Simulation summary

hematite (ferric oxide), pressurized to 10 GPa | MACE-MPA-0 (machine-learned potential) | volume 10 A^3/atom [lab value: Fe2O3 (R-3c) at ambient pressure: volume = 10.06 Å³/atom (diffraction)]
monoclinic Mo5Co3Ni2 in Cm, pressurized to 10 GPa | r2SCAN+rVV10 | average DOS within approximately ±0.2 eV of the Fermi level 1.039 states/eV per atom
trigonal CaPbTeO6 in P312, in the unit cell of SrPbTeO6 | r2SCAN+D3(BJ) | theoretical smallest direct gap 2.291 eV
tetragonal Al5N2P2As in I-4m2 | PET-OMat-S (machine-learned potential) | volume 16 A^3/atom
monoclinic C7H5AtO2 in P21 | rVV10 | hole effective mass m_h* harmonically averaged over directions 1.504 m_e | isotropic shear modulus μ (Hill approximation) 4.16 GPa | VRH Young's modulus 11.50 GPa | ν_H 0.381
rhombohedral Ti2Mo5 in R-3m | r2SCAN meta-GGA | unit-cell edge length a 4.443 Å | unit-cell edge length c 19.25 Å | density 8.713 g/cc | average nearest-neighbor distance 2.682 Å
trigonal molybdenum diselenide (MoSe2) in P-3m1 | r2SCAN+D3(BJ) | E_f -0.5 eV/atom [lab value: MoSe2 (P63/mmc): formation enthalpy = -0.8091 eV/atom (powder, 298.15 K, fluorine-combustion calorimetry)]
rhombohedral Cs4Hg4Tl4BiSb3 in R3m | PET-OMat-S (machine-learned potential) | wavenumber of the lowest-lying optical phonon at the Brillouin zone centre (negative if imaginary) 16.05 cm^-1
RbYIn2Br6 in R3 | HSE06 hybrid DFT | volume 41 A^3/atom
tetragonal ZrNi2Cd5 in I4/mmm | AM05 | average DOS within approximately ±0.2 eV of the Fermi level 0.527 states/eV per atom
monoclinic CoPd2IrGe8 in C2 | PET-OMAD-S (machine-learned potential) | volume 16 A^3/atom
monoclinic Au2HgSiS3Se in Cm | DFT (PBEsol) | E_f -0.2 eV/atom
rhombohedral Be2BO3H in R-3c, -1.5% biaxial strain parallel to (0001) | HSE06 hybrid DFT | unit-cell edge length a 4.369 Å | unit-cell edge length c 23.76 Å | density 1.974 g/cc | average nearest-neighbor distance 1.401 Å | shortest Be–neighbor distance in the first coordination shell 1.457 Å | distance from beryllium to the furthest atom in its first coordination sphere 1.595 Å
orthorhombic ordered InP0.2As0.6Sb0.2 in Imm2 | GFN1-xTB (tight binding) | volume 29 A^3/atom
rhombohedral La5Y3Sb8 in R-3m, +1.5% biaxial strain parallel to (0001) | HSE06 hybrid DFT | volume 33 A^3/atom
Nb8Ti in I4/mmm, -3.6% biaxial strain in the (100) plane | PET-OMat-S (machine-learned potential) | ΔE vs. the undeformed cell 28.90 meV per atom | half-trace of the in-plane stress tensor (compression negative) -7.662 GPa